First-principles data

Measurements on CdTe (P63mc) find a band gap of 1.47 eV (film, UV-Vis absorption). According to PBE0@PBE, wurtzite CdTe in P63mc has a calculated E_g of 2.2 eV.
According to r²SCAN+rVV10, TiOS in P-4m2, #115 has a calculated E_g of 1.1 eV.
At the PET-OMat-S+D3(BJ) (machine-learned potential) level, ZnHgSTe in Pmm2, #25 (strained +3% in shear between [100] and [001]) (remark: without LO-TO splitting) shows a highest-frequency Γ mode without LO–TO splitting of 245 cm^-1.
According to HSE06@PBE, Na2Ba2H3F3 in P-4m2 (at 12 GPa) has a calculated E_g of 4.8 eV.
According to PET-MAD-S 1.6 (machine-learned potential), CdSb2 in Pna21 has a V/N of 36 Å³/atom.
When GeSe (R3m) is measured, c = 10.01 Å (powder XRD). When GeSe (orthorhombic, Pnma) is measured, the density is 5.6 g/cm³ (298 K). At the DFT (PBE) level, rhombohedral GeSe in R3m, #160 shows a calculated density of 5.362 g/cm3, an average nearest-neighbour interatomic distance of 2.673 Å, an a-axis lattice constant of 3.971 Å, a lattice parameter c of 10.31 Å and an average distance from the Se site to its 3 nearest neighbors of 2.673 Å.
According to DFT (PBEsol), the potassium lanthanum hydride KLaH2 in P-3m1, #164 has an a-axis lattice constant of 3.588 Å, a lattice parameter c of 6.958 Å, a calculated density of 3.852 g/cm3 and an average nearest-neighbour interatomic distance of 2.618 Å.
At the PET-OMAD-S (machine-learned potential) level, Ni3Sn2Bi2 in C2/m (+4.5% biaxial strain in the (001) plane) (remark: doubtful: the cell's symmetry or starting geometry may have kept it from a lower structure) shows a V/N of 20 Å³/atom.
According to r2SCAN meta-GGA, the tantalum germanide Ta5Ge3 in P6_3/mcm, #193 has a V/N of 17 Å³/atom.
At the SevenNet-l3i5 (machine-learned potential) level, CuCr4FeS8 in F-43m shows a ΔE_f of -0.6 eV/atom.
Experiment gives unstrained HfO2 (P21/c) a volume of 11.53 Å³/atom (diffraction). At the DFT-LDA level, rutile HfO2 (biaxial ε_∥ = -0.8%, (001) plane) shows a V/N of 12 Å³/atom.
At the PET-OMat-S (machine-learned potential) level, Pb2CGe in P3m1, #156 shows a minimum optical phonon frequency ω_min at the Γ point (imaginary modes negative) of 38.94 cm^-1.
According to MACE-MPA-0 (machine-learned potential), Zn2HgS2Se in P3m1, #156 has a Hill-averaged shear modulus G_H of 20.55 GPa, a Hill Young's modulus E_H of 54.72 GPa, an elastic modulus C11 of 81.90 GPa, an elastic modulus C12 of 33.46 GPa, an elastic modulus C13 of 38.01 GPa and an elastic modulus C33 of 110.6 GPa.
As measured, unstrained KLiTe (P4/nmm) has a = 4.839, c = 7.717 Å (diffraction). According to DFT (PBEsol), the potassium lithium telluride KLiTe in P4/nmm, #129 (biaxial ε_∥ = +3%, (001) plane) has an a-axis lattice constant of 4.921 Å, a lattice parameter c of 7.456 Å, a calculated density of 3.194 g/cm3, an average nearest-neighbour interatomic distance of 3.069 Å, a shortest Li–neighbor distance in the first coordination shell of 2.862 Å and a distance from Li to its farthest first-shell neighbor of 2.862 Å.
At the DFT (PBEsol) level, ordered In0.375Ga0.625N in Pm, #6 (biaxial ε_∥ = +0.5%, (001) plane) shows a V/N of 13 Å³/atom.
According to DFT (PBEsol), CaCo4O8 in R-3m has a largest atomic spin magnetic moment of 0.413 μB.
According to GFN1-xTB (tight binding), Ge3Si in Cm (-1.5% biaxial strain in the (001) plane) has a V/N of 23 Å³/atom.
At the DFT (PBEsol) level, ZrSiC2 in P3m1 shows a ΔE_f of 0.0 eV/atom.
At the PET-OMAD-S (machine-learned potential) level, the tantalum titanium silicide TaTi3Si4 in Pm, #6 shows a bulk modulus B_0 of 157 GPa.
At the PET-MAD-S 1.6 (machine-learned potential) level, ThPt2Si2 in I4/mmm (-3.6% biaxial strain in the (100) plane) shows an E_strained − E_unstrained of 40.26 meV/atom and an average in-plane normal stress (+ tensile, − compressive) of -10.51 GPa.
According to DFT (PBE), Na3AsTe4 in P-42_1c, #114 has a calculated density of 4.355 g/cm3, an average nearest-neighbour interatomic distance of 2.855 Å, an a-axis lattice constant of 7.931 Å, a lattice parameter c of 7.933 Å and a mean distance between the Te site and its first-shell neighbors of 2.617 Å.
According to EAM (force field), intermetallic CoAgCu3 in Imm2, #44 (remark: doubtful: it relaxed to a cell whose proportions differ from the given one's by over 8%; without LO-TO splitting) has a highest-frequency Γ mode without LO–TO splitting of 254 cm^-1.
At the DFT (PBE) level, a freestanding sheet of tin selenide SnSe (in-plane strain: +1.2%, biaxial) shows an E_strained − E_unstrained of 1.698 meV/atom and an average in-plane stress σ_2D (+ tensile, − compressive) of 0.550 N/m.
According to DFT (PBE), the tin hafnium fluoride Sn3HfF10 in Pmmm, #47 (at 9 GPa) has a V/N of 13 Å³/atom.